First-principles data

Within r²SCAN+U with independent particles and r²SCAN+U's gap, where absorption reaches 1 per μm, LuWO4 (P2/c) (remark: by direct transitions alone, 0.34 eV above the indirect gap) is found to have a photon energy at which absorption reaches 1 per μm of 1.87 eV. Within r2SCAN, Fe13Sn2 (P-1) is found to have a formation energy of 0.0 eV per atom. Within HSE06, kesterite copper zinc tin sulphide is found to have a theoretical least direct gap of 1.31 eV and a theoretical band gap with spin-orbit coupling of 1.31 eV. Within the Bethe-Salpeter equation (on r²SCAN's bands), Tm2MgTiO6 (P2_1/c) is found to have a binding energy of the lowest singlet exciton by the Bethe-Salpeter equation of 1.058 eV, a height of the lowest singlet exciton above the lowest triplet of 185.1 meV, a best-polarised oscillator strength of the first bright exciton of 1.0 per nm³, a total oscillator strength of the first bright exciton of 0.32 per nm³, a separation of the lowest singlet from the first that isn't dark of 0.000 meV and a height of the first bright exciton above the lowest singlet of 0.000 meV. Within r2SCAN, the (112) surface of MnCoAs (Pnma) is found to have a surface energy of 1.2 J/m². CuScAs2O7 (C2) was studied in HSE06, where its theoretical least direct gap equals 2.36 eV and its theoretical band gap with spin-orbit coupling equals 2.11 eV. Within PBEsol, In3Se4 (R-3m) is found to have a magnetic moment of 0.0 μB per atom. Within r2SCAN, IrCuAl2 (Fm-3m) is found to have a formation energy of -0.6 eV per atom. Within r²SCAN, for the best-conducting or the mean polarisation, MgZrBi (P4/nmm) (remark: above a zero of ε1 at 0.76 eV that is too damped to count) is found to have an energy of the lowest plasmon for the best-conducting or the mean polarisation of 15.41 eV. Within r²SCAN+rVV10, from the Fermi surface, Pt2Te3 (R-3m) is found to have a mean plasma frequency of 2.30 eV. Within r2SCAN, Co5Ni3 (Cmmm) is found to have a ratio of the second-greatest to the greatest of the three principal plasma energies of 0.99, a share of sunlight that a flat surface absorbs of 29 %, a transmittance of daylight through a film 10 nm thick of 20 %, a plasmonic quality −ε1/ε2 at 633 nm of 0.46, a reflectance at 633 nm of 64 % and a contrast of the reflectance between polarisations at 633 nm of 1 points. MgBeTe2 (I-42d) was studied in derived from AMSET without the carriers' screening of phonons (r²SCAN's bands fitted to HSE06's, with spin-orbit coupling), and from the phonons' Boltzmann equation (r²SCAN+rVV10), where its peak figure of merit with electrons at 600 K for the lattice scaled from 300 K equals 0.057. Within Boltzmann equation in PET-MAD, on a structure that the potential relaxed and DFT didn't, CdAl4As4S (R3m) (temperature: 300) is found to have a mean lattice thermal conductivity at 300 K by the Boltzmann equation in a learned potential of 20.57 W/(m K), a lattice thermal conductivity in its best direction at 300 K by the Boltzmann equation in a learned potential of 26.45 W/(m K), a lattice thermal conductivity in its worst direction at 300 K by the Boltzmann equation in a learned potential of 8.81 W/(m K), a ratio of the best direction's lattice thermal conductivity to the worst's at 300 K by the Boltzmann equation in a learned potential of 3.00, a mean lattice thermal conductivity with one isotope of each element at 300 K by the Boltzmann equation in a learned potential of 20.87 W/(m K) and a mean width of the phonons, as a share of their frequency, at 300 K by the Boltzmann equation in a learned potential of 0.50 %. AgGaTe2 (I-42d) was studied in r2SCAN, where its formation energy equals -0.3 eV per atom. As measured, AgGaTe2 (I-42d) has a formation enthalpy of -140.2 kJ/mol, or -0.3633 eV/atom. LiNbO3-type magnesium metastannate was studied in r2SCAN, where its shear modulus equals 99 GPa and its Young's modulus equals 250 GPa. Within r²SCAN+U, Ca3Cu2(AsO4)4 (P1) is found to have a volume of 15 Å³ per atom. Within r2SCAN, weberite-type Na2MgCrF7 is found to have a volume of 12 Å³ per atom. Within QSGW, cubic barium zirconium oxide (Pm-3m) is found to have a least direct gap by QSGW of 6.76 eV. Measurements on it find a smallest direct gap of 4.89 eV (cubic perovskite, UV-visible transmittance). Within r2SCAN, Zr3GeO (Cmcm) is found to have a density of 7.17 g/cm³, an energy above competing phases of 26 meV/atom, a cohesive energy of 6.37 eV/atom and a states at Fermi level of 0.35 per eV per atom. Y4Se7(100) surface (P-42m) was studied in r²SCAN+rVV10, where its surface energy equals 0.7 J/m². UCo2Ge2(105) surface (I4/mmm) was studied in r2SCAN, where its work function equals 3.9 eV. hafnium germanate (I4_1/a) (temperature: 300) was studied in Boltzmann equation in the hybrid HSE06, where its mean lattice thermal conductivity at 300 K by the Boltzmann equation in HSE06 equals 12.36 W/(m K), its lattice thermal conductivity in its worst direction at 300 K by the Boltzmann equation in HSE06 equals 9.59 W/(m K), its ratio of the best direction's lattice thermal conductivity to the worst's at 300 K by the Boltzmann equation in HSE06 equals 1.43, its mean width of the phonons, as a share of their frequency, at 300 K by the Boltzmann equation in HSE06 equals 1.09 % and its share of the lattice thermal conductivity that is tunnelling between modes at 300 K by the Boltzmann equation in HSE06 equals 3.01 %. Within r2SCAN, KSbO3-type La3Ir3O11 is found to have a width of the hyperbolic range of photon energy of 0.00 eV, a chroma C* of 9, a lightness L* of 48, a redness a* of -7, a yellowness b* of -6 and a least plasma energy over polarisations of 0.61 eV. Within G0W0@r²SCAN, WC-type ZrSe is found to have a lifetime of electrons at 2 eV by G0W0 of 9.5 fs, an inelastic mean free path of electrons at 2 eV by G0W0 of 4.7 nm, an inelastic mean free path of electrons at 5 eV by G0W0 of 0.9 nm, a lifetime of holes at 2 eV by G0W0 of 6.3 fs and an inelastic mean free path of holes at 2 eV by G0W0 of 2.8 nm. Within Boltzmann equation in r²SCAN, with Mg's mass set to 96, layered hexagonal MgMoN2 (temperature: 300, mass of: Mg, mass: 96.0) is found to have a mean lattice thermal conductivity at 300 K by the Boltzmann equation in r2SCAN, with one element's mass changed of 42.35 W/(m K), a lattice thermal conductivity in its best direction at 300 K by the Boltzmann equation in r2SCAN, with one element's mass changed of 49.25 W/(m K), a lattice thermal conductivity in its worst direction at 300 K by the Boltzmann equation in r2SCAN, with one element's mass changed of 28.56 W/(m K), a ratio of the best direction's lattice thermal conductivity to the worst's at 300 K by the Boltzmann equation in r2SCAN, with one element's mass changed of 1.72, a mean lattice thermal conductivity with one isotope of each element at 300 K by the Boltzmann equation in r2SCAN, with one element's mass changed of 63.81 W/(m K) and a mean width of the phonons, as a share of their frequency, at 300 K by the Boltzmann equation in r2SCAN, with one element's mass changed of 0.33 %. Ti5SiSb2(100) surface (I4/mcm) was studied in r2SCAN, where its surface energy equals 1.5 J/m². Within r2SCAN, a (010) slab of Al5O6(BO3) (Cmc2_1) is found to have an ionization energy of 7.5 eV. Within HSE06, intrinsic part, bands filled at 300 K, HgZnSn2As4 (I-4) is found to have a spin Hall conductivity in HSE06 of 2 ħ/e S/cm and a spin Hall conductivity in HSE06 with the spin along its own flow of 1 ħ/e S/cm. Within r2SCAN, Mn3Fe (Pmmm) is found to have a bulk modulus of 85 GPa. Within r2SCAN, β-niobium subnitride(11-21) surface is found to have a surface energy of 2.4 J/m². MnCoCuGe2 (Pmma) was studied in r2SCAN, where its density equals 7.94 g/cm³, its energy above competing phases equals 60 meV/atom, its cohesive energy equals 4.01 eV/atom and its states at Fermi level equals 0.39 per eV per atom. Within HSE06, Ni2V4O9 (Cc) (remark: without scattering by spins) is found to have a lattice thermal conductivity along a at 300 K by the Boltzmann equation in HSE06 of 9.49 W/(m K), a lattice thermal conductivity along b at 300 K by the Boltzmann equation in HSE06 of 8.74 W/(m K), a lattice thermal conductivity along c at 300 K by the Boltzmann equation in HSE06 of 7.28 W/(m K), a mean lattice thermal conductivity with one isotope of each element at 300 K by the Boltzmann equation in HSE06 of 8.57 W/(m K) and a lattice thermal conductivity in its best direction at 300 K by the Boltzmann equation in HSE06 of 9.67 W/(m K).